First-principles data

hexagonal VZr3Hf2N6 (space group P-62m); HSEsol; volume 11.1 Å³/atom
trigonal Ta6CN5 (space group P-31m); SCAN+rVV10; volume 10.5 Å³/atom
rhombohedral ZnCdS2 (space group R3m), -1.6% uniaxial strain along [0001]; AM05; volume 21.8 Å³/atom
cubic calcium fluorotitanate (space group Fm-3m); PET-MAD-S 1.6 (machine-learned potential); volume 17.5 Å³/atom [measured: CaTiF6 (R-3m): volume 16.99 Å³/atom (diffraction)]
orthorhombic Mo2NbZrN4 (space group Pmm2); DFT (r2SCAN); volume 10.6 Å³/atom
trigonal Cd3Ni2 (space group P-3m1); r2SCAN+rVV10; volume 16.9 Å³/atom
rock-salt titanium(IV) carbide (space group Fm-3m), -1.5% uniaxial strain along [001]; hybrid DFT (HSE06); volume 9.9 Å³/atom [measured: unstrained TiC (Fm-3m): volume 10.13 Å³/atom (diffraction)]
tetragonal Pd2PtSc (space group P4/mmm); DFT (r2SCAN); volume 15.7 Å³/atom
K3ScCl6 (space group R-3), +0.8% uniaxial strain along [0001]; hybrid DFT (HSE06); volume 31.3 Å³/atom
trigonal Ga3CuSc2 (space group P3m1); PET-OMat-S (machine-learned potential); volume 17.5 Å³/atom
monoclinic HfMg2O4 (space group C2/m), -2.25% biaxial strain in the (100) plane; DFT (r2SCAN); volume 12.5 Å³/atom
monoclinic ZnHgCdSnS4 (space group Pm); DFT (PBEsol) (remark: doubtful); volume 26.0 Å³/atom
orthorhombic Pb3BaSbSe2Br (space group Immm); hybrid DFT (HSE06); volume 33.8 Å³/atom
orthorhombic dicopper tin trisulfide (space group Imm2); DFT (PBEsol); volume 19.5 Å³/atom [measured: Cu2SnS3 (Cc): volume 20.06 Å³/atom (293 K, diffraction)]
NiSi2P3 (space group Imm2), +1% uniaxial strain along [100]; MACE-MPA-0 (machine-learned potential); volume 17.2 Å³/atom
D03 GaFe3 (space group Fm-3m), at 6 GPa; DFT (LDA); volume 10.6 Å³/atom [measured: GaFe3 (Pm-3m) at ambient pressure: volume 12.45 Å³/atom (diffraction)]